Calculated properties

## ZrFe₂Ga (Fm3̄m, no. 225)
DFT-PBEsol results
elastic stiffness constant C12: 135.7 GPa
elastic stiffness constant C44: 99.56 GPa
largest atomic spin magnetic moment: 0.518 Bohr magnetons
isotropic Poisson ratio (VRH): 0.293
isotropic aggregate V_P: 5.998 km/s
v_t (polycrystal): 3.245 km/s

## MnPbAl₂ (I4/mmm, no. 139)
DFT-PBEsol results
elastic stiffness constant C12: 67.54 GPa
elastic stiffness constant C13: 34.51 GPa
elastic stiffness constant C33: 93.97 GPa
elastic stiffness constant C44: 1.32 GPa
largest atomic spin magnetic moment: 3.308 Bohr magnetons
isotropic Poisson ratio (VRH): 0.419

## NiPt₂Pd (P4/mmm, no. 123)
DFT-PBEsol results
elastic stiffness constant C12: 151.6 GPa
elastic stiffness constant C13: 200.4 GPa
elastic stiffness constant C33: 303.1 GPa
elastic stiffness constant C44: 112.9 GPa
largest atomic spin magnetic moment: 0.824 Bohr magnetons
isotropic Poisson ratio (VRH): 0.338

## Ni₂RhAl (P4/mmm, no. 123)
DFT-PBEsol results
elastic stiffness constant C12: 205.7 GPa
elastic stiffness constant C13: 169.0 GPa
elastic stiffness constant C33: 292.5 GPa
elastic stiffness constant C44: 132.8 GPa
largest atomic spin magnetic moment: 0.243 Bohr magnetons
isotropic Poisson ratio (VRH): 0.321

## FeAu₃ (I4/mmm, no. 139)
DFT-PBEsol results
elastic stiffness constant C12: 154.1 GPa
elastic stiffness constant C13: 164.7 GPa
elastic stiffness constant C33: 196.1 GPa
elastic stiffness constant C44: 58.93 GPa
largest atomic spin magnetic moment: 3.120 Bohr magnetons
isotropic Poisson ratio (VRH): 0.412
expt.: FeAu3 (alloy, Fm-3m): ordered moment = 3 μB (for Fe, SQUID magnetometry)

## Co3Pt (Pm-3m)
DFT-PBEsol results
elastic stiffness constant C12: 192.7 GPa
elastic stiffness constant C44: 164.7 GPa
largest atomic spin magnetic moment: 1.770 Bohr magnetons
isotropic Poisson ratio (VRH): 0.293
isotropic aggregate V_P: 5.429 km/s
v_t (polycrystal): 2.938 km/s

## Fe2CoPb (F-43m)
BEEF-vdW results
elastic stiffness constant C12: 107.7 GPa
elastic stiffness constant C44: 65.09 GPa
largest atomic spin magnetic moment: 2.788 Bohr magnetons
isotropic Poisson ratio (VRH): 0.355
isotropic aggregate V_P: 3.964 km/s
v_t (polycrystal): 1.879 km/s

## MoFeCoPb (F4̄3m, no. 216)
DFT-PBEsol results
elastic stiffness constant C12: 181.3 GPa
elastic stiffness constant C44: 70.83 GPa
largest atomic spin magnetic moment: 1.395 Bohr magnetons
isotropic Poisson ratio (VRH): 0.389
isotropic aggregate V_P: 4.660 km/s
v_t (polycrystal): 1.987 km/s

## TaTiCrRu (P4mm, no. 99)
DFT-PBEsol results
elastic stiffness constant C12: 154.1 GPa
elastic stiffness constant C13: 140.1 GPa
elastic stiffness constant C33: 403.7 GPa
elastic stiffness constant C44: 74.64 GPa
largest atomic spin magnetic moment: 0.282 Bohr magnetons
isotropic Poisson ratio (VRH): 0.319

## CrMn₂Ni (Fm3̄m, no. 225)
DFT (LDA) results
remark: doubtful
elastic stiffness constant C12: 177.9 GPa
elastic stiffness constant C44: 121.7 GPa
largest atomic spin magnetic moment: 1.852 Bohr magnetons
isotropic Poisson ratio (VRH): 0.354

## Mn₂FeSi (F4̄3m, no. 216)
DFT-PBEsol results
remark: not the ground state; doubtful
elastic stiffness constant C12: 188.2 GPa
elastic stiffness constant C44: 184.8 GPa
largest atomic spin magnetic moment: 2.208 Bohr magnetons
isotropic Poisson ratio (VRH): 0.261
isotropic aggregate V_P: 7.693 km/s
v_t (polycrystal): 4.374 km/s

## CrSi₂ (P4/mmm, no. 123)
rVV10 results
remark: not the ground state
elastic stiffness constant C12: 94.69 GPa
elastic stiffness constant C13: 106.0 GPa
elastic stiffness constant C33: 243.1 GPa
elastic stiffness constant C44: 119.7 GPa
largest atomic spin magnetic moment: 1.412 Bohr magnetons
isotropic Poisson ratio (VRH): 0.256
expt.: CrSi2 (P6222): Poisson's ratio = 0.16 (single crystal)

## BaIrF₆ (R3̄m, no. 166)
DFT (LDA) results
elastic stiffness constant C12: 68.74 GPa
elastic stiffness constant C13: 63.44 GPa
elastic stiffness constant C33: 167.3 GPa
elastic stiffness constant C44: 19.89 GPa
isotropic Poisson ratio (VRH): 0.359
isotropic aggregate V_P: 4.418 km/s

## MnIrCoGe (F4̄3m, no. 216)
DFT-PBEsol results
elastic stiffness constant C12: 207.7 GPa
elastic stiffness constant C44: 109.5 GPa
largest atomic spin magnetic moment: 3.292 Bohr magnetons
isotropic Poisson ratio (VRH): 0.357
isotropic aggregate V_P: 5.197 km/s
v_t (polycrystal): 2.448 km/s

## CrSnS₂ (R3̄m, no. 166)
DFT-PBEsol results
remark: not the ground state
elastic stiffness constant C12: 49.04 GPa
elastic stiffness constant C13: 40.07 GPa
elastic stiffness constant C33: 170.8 GPa
elastic stiffness constant C44: 9.72 GPa
largest atomic spin magnetic moment: 2.592 Bohr magnetons
isotropic Poisson ratio (VRH): 0.361

## Rh2NiSb (I4/mmm)
DFT-PBEsol results
elastic stiffness constant C12: 154.4 GPa
elastic stiffness constant C13: 197.8 GPa
elastic stiffness constant C33: 281.0 GPa
elastic stiffness constant C44: 104.0 GPa
largest atomic spin magnetic moment: 0.212 Bohr magnetons
isotropic Poisson ratio (VRH): 0.346

## ZrIrCoAl (F-43m)
DFT-r2SCAN results
elastic stiffness constant C12: 144.5 GPa
elastic stiffness constant C44: 102.8 GPa
largest atomic spin magnetic moment: 1.320 Bohr magnetons
isotropic Poisson ratio (VRH): 0.302
isotropic aggregate V_P: 5.449 km/s
v_t (polycrystal): 2.899 km/s

## NbCoNiAl (F4̄3m, no. 216)
DFT-PBEsol results
elastic stiffness constant C12: 189.6 GPa
elastic stiffness constant C44: 85.80 GPa
largest atomic spin magnetic moment: 0.510 Bohr magnetons
isotropic Poisson ratio (VRH): 0.389
isotropic aggregate V_P: 5.918 km/s
v_t (polycrystal): 2.522 km/s

## MnRuPdAl (F-43m)
DFT-PBEsol results
remark: not the ground state
elastic stiffness constant C12: 155.2 GPa
elastic stiffness constant C44: 123.7 GPa
largest atomic spin magnetic moment: 3.408 Bohr magnetons
isotropic Poisson ratio (VRH): 0.291
isotropic aggregate V_P: 6.089 km/s
v_t (polycrystal): 3.305 km/s

## MnRuNiAl (F4̄3m, no. 216)
AM05 results
elastic stiffness constant C12: 161.8 GPa
elastic stiffness constant C44: 135.0 GPa
largest atomic spin magnetic moment: 3.075 Bohr magnetons
isotropic Poisson ratio (VRH): 0.290
isotropic aggregate V_P: 6.433 km/s
v_t (polycrystal): 3.496 km/s